{"compound": "Ga3Na2", "space_group": "I4/mmm", "method": "PET-MAD-S 1.6 (machine-learned potential)", "c44 [GPa]": 8.16, "max. Γ phonon freq. (computed cell) [1/cm]": 310.6, "Poisson's ratio (Hill)": 0.336, "polycrystalline longitudinal sound velocity [km/s]": 3.627, "polycrystalline shear wave velocity [km/s]": 1.803, "elastic-constant Debye temperature TD [K]": 211.7}
{"compound": "ZrNb2CN2", "space_group": "I4/mmm", "method": "MACE-MPA-0 (machine-learned potential)", "c44 [GPa]": 7.73}
{"compound": "PdBaLiH3", "space_group": "P6_3/mmc", "method": "MACE-MPA-0 (machine-learned potential)", "c44 [GPa]": 6.96, "max. Γ phonon freq. (computed cell) [1/cm]": 1438, "Poisson's ratio (Hill)": 0.343, "polycrystalline longitudinal sound velocity [km/s]": 3.699, "polycrystalline shear wave velocity [km/s]": 1.809, "elastic-constant Debye temperature TD [K]": 246.6}
{"compound": "Sr2HfTiO6", "space_group": "P4mm", "method": "PBEsol", "c44 [GPa]": 83.24, "max. Γ phonon freq. (computed cell) [1/cm]": 823.9}
{"compound": "Ge7C", "space_group": "P3m1", "method": "PET-OMat-S (machine-learned potential)", "c44 [GPa]": 40.83, "Poisson's ratio (Hill)": 0.229, "Vickers hardness (empirical model) [GPa]": 6.621, "polycrystalline longitudinal sound velocity [km/s]": 4.907, "polycrystalline shear wave velocity [km/s]": 2.910, "elastic-constant Debye temperature TD [K]": 348.6}
{"compound": "chalcopyrite InCuSe2", "space_group": "I-42d", "method": "LDA", "c44 [GPa]": 34.50, "Poisson's ratio (Hill)": 0.341, "polycrystalline longitudinal sound velocity [km/s]": 4.131, "polycrystalline shear wave velocity [km/s]": 2.030, "elastic-constant Debye temperature TD [K]": 236.5, "experiment": "Poisson's ratio 0.35 (polycrystal, 295 K, from pulse-echo speeds of sound), longitudinal speed of sound 4.143 km/s (polycrystal, 295 K, ultrasonic pulse-echo), transverse speed of sound 2.1 km/s (diamond-like, literature experiment), Debye temperature 218 K (chalcopyrite)"}
{"compound": "ordered LiTa0.5Nb0.5O3", "space_group": "R3", "method": "SevenNet-l3i5 (machine-learned potential)", "c44 [GPa]": 45.67, "Poisson's ratio (Hill)": 0.284, "polycrystalline longitudinal sound velocity [km/s]": 5.606, "polycrystalline shear wave velocity [km/s]": 3.077, "elastic-constant Debye temperature TD [K]": 459.0}
{"compound": "Sc2O3", "space_group": "R-3c", "method": "MACE-MPA-0 (machine-learned potential)", "c44 [GPa]": 84.85, "Poisson's ratio (Hill)": 0.282, "polycrystalline longitudinal sound velocity [km/s]": 8.461, "polycrystalline shear wave velocity [km/s]": 4.661, "elastic-constant Debye temperature TD [K]": 676.4, "experiment": "Sc2O3 (Ia-3): Poisson's ratio 0.288 (polycrystal, 99.8% dense, ultrasonic pulse-echo), longitudinal speed of sound 8.8 km/s (at room temperature, by ultrasonic pulse-echo, on a polycrystal), transverse speed of sound 4.8 km/s (at room temperature, by ultrasonic pulse-echo, on a polycrystal)"}